According to HSE06 hybrid DFT, C2 Ge2 Ti1 V3 (space group P3m1) has a theoretical bandgap energy of 0.0 eV.
At the HSE06 hybrid DFT level, Pd3Te2 (space group R32) shows a near-Fermi-level density of states (DOS, window half-width ≈ 0.4 eV) of 0.280 states/eV per atom.
According to r2SCAN meta-GGA, FePt2Ni (space group P4/mmm) has a near-Fermi-level density of states (DOS, window half-width ≈ 0.2 eV) of 0.577 states/eV per atom, a Fermi velocity averaged over the Fermi surface of 4.393 10⁵ m/s, a spin polarization near the Fermi level of -53.34 % and a maximum local spin moment of 3.497 μ_B.
According to HSE06 hybrid DFT, Cd1 Cu2 Zn4 (space group I4/mmm) (remark: doubtful: it includes the strain energy of another functional's geometry) has a heat of formation of 0.0 eV per atom.
According to DFT (PBEsol), NbIn (space group P21/m) has a near-Fermi-level density of states (DOS, window half-width ≈ 0.2 eV) of 0.435 states/eV per atom, a Fermi velocity averaged over the Fermi surface of 3.842 10⁵ m/s, an isotropically averaged Drude plasma energy of 3.238 eV and an orientationally averaged ρλ figure of merit of 23.09 10⁻¹⁶ Ω m².
According to DFT (PBEsol), Bi1 Br3 Cl3 Li2 Rb1 (space group P1) (biaxial ε∥ = +1%, (100) plane) has a lowest Γ-point phonon frequency excluding acoustic modes (imaginary reported as negative) of 36.76 1/cm, a direction-averaged optical dielectric constant of 3.140 and a long-wavelength index of refraction (isotropic average) of 1.772.
At the PBEsol+DMFT level, Fe4 Ta1 Ti1 (space group F-43m) shows a largest lasting magnetic moment of any d shell in the paramagnetic regime of 0.784 μ_B, a maximum instantaneous local moment of a d shell of 1.971 μ_B and a quasiparticle mass enhancement 1/Z of 1.963.
At the r2SCAN+SOC level, Ni1 P1 Se3 (space group C2/m) (biaxial ε∥ = +3.6%, (001) plane) (remark: not the ground state) shows a magnetization M of 0.4 Bohr magnetons per atom.
At the DFT (PBEsol) level, ordered Hf0.5Ti0.5Al3 (space group P-6m2) shows a mean atomic volume of 16 Å^3/atom.
At the r2SCAN meta-GGA level, scheelite SrWO4 (space group I41/a) shows a heat of formation of -2.9 eV per atom. When it is measured, the formation enthalpy is -393 kcal/mol (298 K).
At the HSE06 hybrid DFT level, K2 O5 S2 (space group P21/m) (biaxial ε∥ = -2.25%, (001) plane) shows a lowest Γ-point phonon frequency excluding acoustic modes (imaginary reported as negative) of 43.44 1/cm.
According to PET-OMAD-S (machine-learned potential), ordered Mg0.25Zn0.75Se0.75Te0.25 (space group P3m1) (biaxial ε∥ = +1%, (11-20) plane) has a lowest Γ-point phonon frequency excluding acoustic modes (imaginary reported as negative) of 36.56 1/cm.
According to revTPSS, C1 Mo2 N3 Nb2 (space group P2/m) has a near-Fermi-level density of states (DOS, window half-width ≈ 0.2 eV) of 0.268 states/eV per atom.
At the DFT-LDA level, zinc blende AlSb (2 GPa) shows a theoretical minimum direct band gap of 1.507 eV. Experiment gives AlSb (F-43m) at ambient pressure a smallest direct gap of 2.3 eV.
According to HSE06+D3(BJ), C2H2O4 (space group P21/c) (at 4 GPa) has a lowest Γ-point phonon frequency excluding acoustic modes (imaginary reported as negative) of 93.45 1/cm.
At the DFT (PBEsol) level, Ag1 Si1 Sr2 (space group Amm2) shows a Poisson's ratio (Voigt–Reuss–Hill average) of 0.285, an isotropic aggregate VP of 3.745 km s⁻¹, a shear sound speed (polycrystalline) of 2.055 km s⁻¹ and an elastic-constant Debye temperature TD of 221.8 K.